DFT results

Task: estimate the GGA-PBE result for wurtzite GaAs [#186].
Answer: theoretical direct band gap 0.173 eV
Experimentally, GaAs (F-43m) has a band gap of 1.4 eV (300 K).

Q: What does HSE06@PBE give for Sn2PbC3 [#156] (uniaxially strained by -3% along [0001], zero transverse strain)?
A: The theoretical direct band gap is 0.818 eV.

Q: What does HSEsol give for Bi2Te3 [R-3m]?
A: The theoretical direct band gap is 0.558 eV.
In the lab, it shows a smallest direct gap of 0.18 eV.

Q: What does r²SCAN+rVV10 give for SiC [#216] (lattice fixed to that of GeC)?
A: The theoretical direct band gap is 4.824 eV.
Experimentally, unstrained SiC (3C, F-43m) has a smallest direct gap of 6.0 eV (298 K).

Task: estimate the PBE+D3(BJ) result for WS3 [#130].
Answer: theoretical direct band gap 0.857 eV

Task: estimate the HSE06@PBE result for BP [#216] (lattice fixed to that of BAs).
Answer: theoretical direct band gap 4.127 eV
As measured, BP (F-43m) has a smallest direct gap of 4.25 eV (film, photo- and electroreflectance).

Task: estimate the LDA result for ScTaO4 [Cmmm].
Answer: theoretical direct band gap 2.525 eV

Task: estimate the GW (G₀W₀@LDA) result for MgHgSe2 [P3m1].
Answer: theoretical direct band gap 0.604 eV

Task: estimate the r²SCAN+rVV10 result for InGaZnO4 [R3m] (+0.8% biaxial strain in the (0001) plane).
Answer: theoretical direct band gap 1.736 eV
When unstrained InGaZnO4 (R-3m) is measured, the band gap is 3.5 eV (single crystal).

Q: What does HSE give for B2NP [P-6m2]?
A: The theoretical direct band gap is 0.770 eV.

Task: estimate the LDA result for SnSi6C7 [#119].
Answer: theoretical direct band gap 1.042 eV

Task: estimate the WC result for Sr2OI2 [#65].
Answer: theoretical direct band gap 2.760 eV